Computed values

Li2CdSiO4 [C222_1, #20] was studied in PBE+D3, where its E_f equals -2.2 eV atom⁻¹.
A (11-20) slab of ordered In0.5Ga0.5P [R-3m, #166] (7.6 Å thick film) was studied in PBE, where its workfunction equals 4.8 eV.
Within r2SCAN, a film with its surfaces parallel to the (001) planes of intermetallic Rh2Al9 (~9 Å thick, outermost Al replaced by Pt) is found to have an average DOS within approximately ±0.2 eV of the Fermi level of 0.426 states/eV per atom.
Within r2SCAN, the (100) surface of In2GaAs2Sb [Imm2] (6.5 Å film) is found to have a mean NN distance of 2.554 angstrom, a film thickness (nucleus to nucleus) of 4.889 angstrom and a shortest nearest-neighbor distance of 2.419 angstrom.
Within RPBE, a (001) slab of intermetallic Ni3Al4 [C2/m, #12] (18.6 Å thick film) (remark: doubtful: it includes the strain energy of another functional's geometry) is found to have a specific surface energy of 2.0 J m⁻².
Within PBEsol, a (001) slab of titanium dioxide-II (9.8 Å thick film) is found to have an EA of 4.4 eV. In the lab, TiO2 (phase not stated) shows an electron affinity of 4.1 eV.
Within PBEsol, a neutral Mo vacancy in Ba2ZnMoO6 [Fm-3m] (40-atom cell) is found to have a total magnetic moment per cell of 2 Bohr magnetons and a max. atomic spin moment m_s of 0.138 Bohr magnetons.
Within r²SCAN+rVV10, alpha-mercurous molybdate is found to have a V/N of 16 Å³/atom.
N substituting for O (site 1 of 4) in Ba2LaAg3O7 [Pmmm] (14.3% N) was studied in PBE, where its lattice parameter along the a axis equals 4.065 angstrom, its lattice parameter b equals 4.236 angstrom, its unit cell dimension c equals 12.44 angstrom, its d_avg (doped site to nearest atom) equals 1.998 angstrom and its change in cell volume per atom equals 0.276 %.
ordered PtSSe0.6Te0.4 [Cm, #8] was studied in LDA (remark: doubtful: it includes the strain energy of another functional's geometry), where its E_f equals -0.4 eV atom⁻¹.
Within HSE06@PBE, a neutral vacant S site (VS) (site 3 of 5) in a sheet of W2MoS5Se (27-atom simulation cell) (remark: doubtful) is found to have an ionisation energy of 5.8 eV.
Within PBE, a (001) slab of zirconium germanate [I4_1/a, #88] (5.3 Å thick film) is found to have a specific surface energy of 0.8 J m⁻².
BaSrZr2O6 [Imm2] was studied in LDA, where its effective mass of electrons equals 0.63 m0.
Within HSE06, an atomically thin sheet of InSbSe3 [R3m, #160] (1 layer thick) is found to have a theoretical minimum direct energy gap of 1.741 eV. Measurements on bulk InSbSe3 (Pnma) find a band gap of 0.92 eV (optical measurement).
A P-for-N substitution (PN) (site 3 of 4) in hafnium titanium nitride (Hf4Ti3N7) [R-3m, #166] (4.76% P-doped) was studied in PBEsol, where its average DOS within approximately ±0.4 eV of the Fermi level equals 0.356 states/eV per atom.
Within PBEsol+D3(BJ), a (110) slab of cubic sodium bismuthide (8.1 Å thick film) (remark: doubtful: it includes the strain energy of another functional's geometry) is found to have a specific surface energy of 0.6 J m⁻².
Within r2SCAN, a neutral vacant Si site (VSi) (site 1 of 3) in ordered Ge0.125Si0.875 [R3, #146] (32-atom simulation cell) is found to have an average DOS within approximately ±0.4 eV of the Fermi level of 0.165 states/eV per atom.
Within PBE+rVV10L, bcc Fe [Im-3m] is found to have an average DOS within approximately ±0.2 eV of the Fermi level of 0.972 states/eV per atom, an average v_F of 3.956 10⁵ m/s, a spin polarization near the Fermi level of 46.56 % and a max. atomic spin moment m_s of 2.168 Bohr magnetons. In experiments on it, the ordered moment is 2.2 μB (for Fe, polarized neutron diffraction).
Within PBE0@PBE, a (010) slab of ordered In0.5Al0.5P0.25As0.75 [Cm, #8] (10.3 Å thick film) is found to have a theoretical minimum direct energy gap of 2.505 eV.
Within optB88-vdW, a (010) slab of hafnium tantalum silicide (HfTaSi) [Pnma, #62] (3.6 Å thick film) is found to have a workfunction of 4.0 eV.
Within HSE06, ordered YAl2.5In0.5N4 [R-3m, #166] is found to have a theoretical bandgap energy of 1.7 eV.
An atomically thin sheet of tin dioxide [P-3m1, #164] (1 layer thick) was studied in SevenNet-l3i5+D3(BJ) (machine-learned potential), where its cleaving energy equals 0.3 J m⁻².
Within WC, ordered Ta0.5Nb0.5C [P4/mmm, #123] (remark: doubtful: it includes the strain energy of another functional's geometry) is found to have an E_f of -0.7 eV atom⁻¹.
Within r2SCAN, neutral H at an interstitial site (H_i) in yttrium scandium indium nitride (YScInN3) [Imm2, #44] (30-atom simulation cell) is found to have a largest displacement magnitude among host-lattice atoms of 0.279 angstrom.
The (110) surface of Ta [Im-3m] (7.0 Å film) was studied in PBEsol, where its average DOS within approximately ±0.2 eV of the Fermi level equals 1.361 states/eV per atom.
Within PBEsol, the (010) surface of monoclinic KO3Cl [P21/m] (11.2 Å film) is found to have an ionisation energy of 6.7 eV.
K2PdBr3Cl [Amm2, #38] was studied in LDA (remark: doubtful: it includes the strain energy of another functional's geometry), where its mixing enthalpy with respect to P4/mmm K2PdBr4 and P4/mmm K2PdCl4 equals 0.636 meV atom⁻¹.
Within LDA, an atomically thin sheet of HfSTe [P3m1, #156] (number of layers: 3) (remark: doubtful) is found to have a workfunction of 4.9 eV.
Within LDA, a Ge-for-P substitution (GeP) in Ga2NP [P3m1, #156] (on 1 of 9 sublattice sites) is found to have an average DOS within approximately ±0.4 eV of the Fermi level of 0.115 states/eV per atom.
Within PBE, a (100) slab of iron nickel silicide (FeNiSi2) [P2_1, #4] (4.5 Å thick film) (remark: doubtful) is found to have an ionisation energy of 4.9 eV.
A sheet of HfSeTe [P-3m1] (2 layers) was studied in r2SCAN, where its workfunction equals 4.8 eV.
Within HSE06@PBE, an atomically thin sheet of ordered GeS0.5Se0.5 [Pmc2_1, #26] (number of layers: 4) (remark: doubtful) is found to have an ionisation energy of 5.0 eV. Measurements on GeS0.5Se0.5 (alloy, Pnma) find an ionisation energy of 5.6 eV (XPS).